Simulation summary

TPSS predicts that V substituting for Ta in TiTaNb2C2 (space group P3m1) (1 in 4) has a D(E) averaged from about 0.4 eV below to about 0.4 eV above EF of 0.598 states/eV per atom. PBE gives the (110) surface of B2 AlNi (space group Pm3̄m) (film 12.1 angstroms in thickness) a WF of 4.77 eV. When it is measured, the work function is 4.8 eV (single crystal, (110) face).